With GW (G₀W₀@PBE), we obtain for Hf₂GeO₆ (space group P-3m1, trigonal) a calculated band-gap energy of 3.40 eV.
Experimentally, GeO2 (rutile, P42/mnm) has a band gap of 4.68 eV (10 K, optical absorption). Calculations on beta-quartz germanium(IV) oxide (space group P6₂22, hexagonal) with HSE06@PBE yield a calculated direct gap Eg,dir of 4.893 eV.